{"formula": "HgZnSiSe4", "sg": "I-4, No. 82", "xc": "MS2", "remark": "doubtful: it includes the strain energy of another functional's geometry", "energy of formation [eV per atom]": -0.42}
{"formula": "NbMoSe2Te2", "sg": "P3m1", "xc": "PBE+D3(BJ)", "density of states within about 0.2 eV of the Fermi level [states/eV per atom]": 0.576}
{"formula": "CoIn2", "sg": "C2/c, No. 15", "xc": "PET-OMat-S (machine-learned potential)", "volume [Å³ per atom]": 18.7, "measured": "CoIn2 (Fddd): volume 18.46 Å³/atom (diffraction)"}
{"formula": "Cs4CdPb3Br12", "sg": "Im-3m, No. 229", "case": "(001)-plane biaxial strain: +2.4%", "xc": "HSE06@PBE", "theoretical smallest direct gap [eV]": 3.019}
{"formula": "Na3SbO3", "sg": "I-43m, No. 217", "case": "at a pressure of 3 GPa", "xc": "HSE06@PBE", "theoretical smallest direct gap [eV]": 4.089}
{"formula": "Ga7P4As2Sb", "sg": "Cm", "xc": "GGA-PBEsol", "remark": "doubtful", "hole mass (harmonic mean over directions) [m_e]": 0.148}
{"formula": "Sr2TiSnO6", "sg": "P4/mmm, No. 123", "xc": "r²SCAN", "theoretical smallest direct gap [eV]": 2.681}
{"formula": "SrCaPt3O8", "sg": "R3m, No. 160", "xc": "HSE06@PBE", "remark": "doubtful: the k-points may have missed a band edge, or a crossing of bands", "theoretical band gap [eV]": 2.49}
{"formula": "Co5Pt2Cu", "sg": "P3m1", "case": "+0.5% biaxial strain in the (0001) plane", "xc": "LDA", "density of states within about 0.2 eV of the Fermi level [states/eV per atom]": 0.909, "spin polarisation near the Fermi level [%]": -58.65, "largest spin moment on one atom [μB]": 1.819}
{"formula": "BiSbS3", "sg": "C2/m", "xc": "rVV10", "hole mass (harmonic mean over directions) [m_e]": 0.752}
{"formula": "CdHgSeTe", "sg": "P3m1, No. 156", "xc": "PET-OMat-S (machine-learned potential)", "energy of formation [eV per atom]": -0.35}
{"formula": "SnWO5", "sg": "I4mm, No. 107", "case": "at a pressure of 5 GPa", "xc": "vdW-DF-cx", "volume [Å³ per atom]": 17.9}
{"formula": "TiPdGe2", "sg": "Pmn2_1, No. 31", "case": "sheared by +2.25% between the [001] and [100] axes", "xc": "PET-OMAD-S (machine-learned potential)", "energy relative to the unstrained cell [meV/atom]": 0.559, "shear stress [GPa]": 0.534}
{"formula": "SnZnSe2", "sg": "P4mm, No. 99", "case": "in the unit cell of SnZnS2", "xc": "vdW-DF-cx", "lowest optical phonon at the zone centre (negative if imaginary) [cm⁻¹]": -100.1}
{"formula": "SnGeSi4", "sg": "Imm2", "case": "-1.5% biaxial strain in the (001) plane", "xc": "PET-OMat-S (machine-learned potential)", "lowest optical phonon at the zone centre (negative if imaginary) [cm⁻¹]": 75.36}
{"formula": "Ti2CN", "sg": "R-3m, No. 166", "case": "+3% equibiaxial strain in (0001), other strain components zero", "xc": "PET-OMAD-S (machine-learned potential)", "energy relative to the unstrained cell [meV/atom]": 30.50, "mean in-plane stress, positive in tension [GPa]": 16.07}
{"formula": "KHgCl3", "sg": "Pm-3m, No. 221", "xc": "r²SCAN", "energy of formation [eV per atom]": -1.30, "measured": "KHgCl3 (phase not stated): formation enthalpy -671.1 kJ/mol"}
{"formula": "Sc5GaN6", "sg": "C2/m", "xc": "PET-MAD-S 1.6+D3(BJ) (machine-learned potential)", "lowest optical phonon at the zone centre (negative if imaginary) [cm⁻¹]": 89.27}
{"formula": "PdSb3", "sg": "Im-3, No. 204", "xc": "SevenNet-0 (machine-learned potential)", "longitudinal speed of sound in a polycrystal [km/s]": 3.330, "transverse speed of sound in a polycrystal [km/s]": 1.301, "elastic Debye temperature [K]": 146.3}
{"formula": "h-boron nitride", "sg": "P6_3/mmc, No. 194", "xc": "r²SCAN", "mean electron mass [electron masses]": 0.55}
{"formula": "MnNbSi2", "sg": "P21", "case": "+0.8% uniaxial strain along [010]", "xc": "GGA-PBEsol", "net moment [μB per atom]": 0.26}
{"formula": "SrPbSe2", "sg": "R-3m, No. 166", "xc": "GGA-PBEsol", "volume [Å³ per atom]": 29.4}
{"formula": "HfSiC2", "sg": "P6_3mc, No. 186", "xc": "r²SCAN", "hole mass (harmonic mean over directions) [m_e]": 1.331}
{"formula": "B2NP", "sg": "C2/m, No. 12", "xc": "r²SCAN", "hole mass (harmonic mean over directions) [m_e]": 0.549}